First-principles data

Within rVV10, rhombohedral CrZrCN (R3m) (remark: not the ground state) is found to have a formation energy per atom of -0.72 eV atom⁻¹. Within rVV10, orthorhombic ZnBiI (Cmcm) is found to have a formation energy per atom of -0.37 eV atom⁻¹. rhombohedral SiZrCN (R3m) was studied in DFT (LDA) (remark: doubtful: it includes the strain energy of another functional's geometry), where its formation energy per atom equals -0.64 eV atom⁻¹. orthorhombic ordered Mg<sub>0.2</sub>Zn<sub>0.8</sub>S<sub>0.8</sub>Se<sub>0.2</sub> (Imm2) was studied in optPBE-vdW, where its formation energy per atom equals -1.02 eV atom⁻¹. Within DFT-r2SCAN, cubic La<sub>6</sub>Ga<sub>2</sub>NO (Fm-3m) is found to have a formation energy per atom of -1.29 eV atom⁻¹. Within DFT-PBEsol, tetragonal CaPd<sub>2</sub>Au<sub>4</sub> (I4/mmm) is found to have a formation energy per atom of -0.41 eV atom⁻¹. Within MACE-MPA-0 (machine-learned potential), ScAlN2 (R3m) is found to have a formation energy per atom of -1.45 eV atom⁻¹. tetragonal LiHg<sub>2</sub>BSe<sub>4</sub> (I-4) was studied in MACE-MPA-0 (machine-learned potential), where its formation energy per atom equals -0.36 eV atom⁻¹. hexagonal Zr<sub>3</sub>Cu<sub>4</sub>Ge<sub>2</sub> (P-62m) was studied in DFT-HSE06, where its formation energy per atom equals -0.54 eV atom⁻¹. trigonal BaTiTa<sub>2</sub>O<sub>8</sub> (P-3m1) was studied in DFT-HSE06, where its formation energy per atom equals -3.00 eV atom⁻¹. tetragonal Co<sub>2</sub>FeGa (P4/mmm) was studied in TM, where its formation energy per atom equals -0.27 eV atom⁻¹. In experiments on Co2FeGa (Fm-3m), the formation enthalpy is -103 kJ/mol (give or take 0.027, at 298 K, by direct synthesis calorimetry). cubic ScCu<sub>4</sub>Al (F-43m) was studied in rev-vdW-DF2, where its formation energy per atom equals -0.29 eV atom⁻¹. Within TM, orthorhombic Pb<sub>2</sub>BeSSe<sub>2</sub> (Imm2) is found to have a formation energy per atom of -0.37 eV atom⁻¹. CsLi2AsBr6 (R-3) was studied in optB88-vdW, where its formation energy per atom equals -1.64 eV atom⁻¹. Within r²SCAN+rVV10, Pd2CuAl (I4/mmm) is found to have a formation energy per atom of -0.64 eV atom⁻¹. trigonal Al<sub>2</sub>P (P-3m1) was studied in optB86b-vdW, where its formation energy per atom equals 0.08 eV atom⁻¹.